{"compound": "GeF2O3S2", "space_group": "P3_121", "method": "HSE06+D3(BJ)", "theoretical band gap [eV]": 2.01}
{"compound": "HfZrSe2Te2", "space_group": "C2/m", "method": "HSE06+D3(BJ)", "theoretical band gap [eV]": 0.00}
{"compound": "Li2AgTaSeS3", "space_group": "Cm", "system": "Cm site ordering, fraction of unlike pairs = 50%", "method": "HSE06", "theoretical band gap [eV]": 1.20}
{"compound": "Be3N2", "space_group": "P6_3/mmc", "system": "biaxial ε_∥ = +1.5%, (0001) plane", "measured": "Be3N2 (Ia-3): band gap 3.8 eV (film, ellipsometry)", "method": "rSCAN", "theoretical band gap [eV]": 4.09}
{"compound": "SrAg2Se2", "space_group": "C2/c", "method": "DD-r2SCANH", "theoretical band gap [eV]": 1.57}
{"compound": "monoclinic ferrocene (C10H10Fe)", "method": "GW (G₀W₀@HSE06)", "theoretical band gap [eV]": 5.46}
{"compound": "Hf2S2SeTe", "space_group": "Cm", "system": "Cm site ordering, fraction of unlike pairs = 50%", "method": "B1WC", "remark": "doubtful: a label or description may not fit the structure that was computed", "theoretical band gap [eV]": 0.68}
{"compound": "K5CuO2Te", "space_group": "P4/mmm", "method": "DD-PBE0", "theoretical band gap [eV]": 3.60}
{"compound": "Zr6Al2PN", "space_group": "C2/m", "method": "HSEsol", "theoretical band gap [eV]": 0.00}
{"compound": "In7GaSe4S4", "space_group": "P3m1", "system": "uniaxially strained by +0.75% along [0001]", "method": "HSE06+D3", "theoretical band gap [eV]": 1.50}
{"compound": "Cd5HgS5Te", "space_group": "P3m1", "system": "at 2 GPa", "method": "vdW-DF2", "theoretical band gap [eV]": 0.00}
{"compound": "SrCa2Te3", "space_group": "C2/m", "system": "C2/m configuration", "method": "B1WC", "theoretical band gap [eV]": 2.43}
{"compound": "GdY3Al4O12", "space_group": "Pm", "method": "PBEsol", "theoretical band gap [eV]": 3.67}
{"compound": "MgZn4SSe4", "space_group": "R3m", "system": "+1.5% biaxial strain in the (10-10) plane, other dimensions held", "method": "HSE06", "theoretical band gap [eV]": 2.42}
{"compound": "Cu2SiSe3", "space_group": "P21/c", "system": "+1.5% biaxial strain in the (001) plane", "method": "M11", "remark": "doubtful: the k-points may have missed a band edge, or a crossing of bands", "theoretical band gap [eV]": 6.52}
{"compound": "SnO", "space_group": "P6_3mc", "measured": "SnO (P4/nmm): band gap 0.7 eV (indirect, approximate)", "method": "HSE06", "theoretical band gap [eV]": 1.74}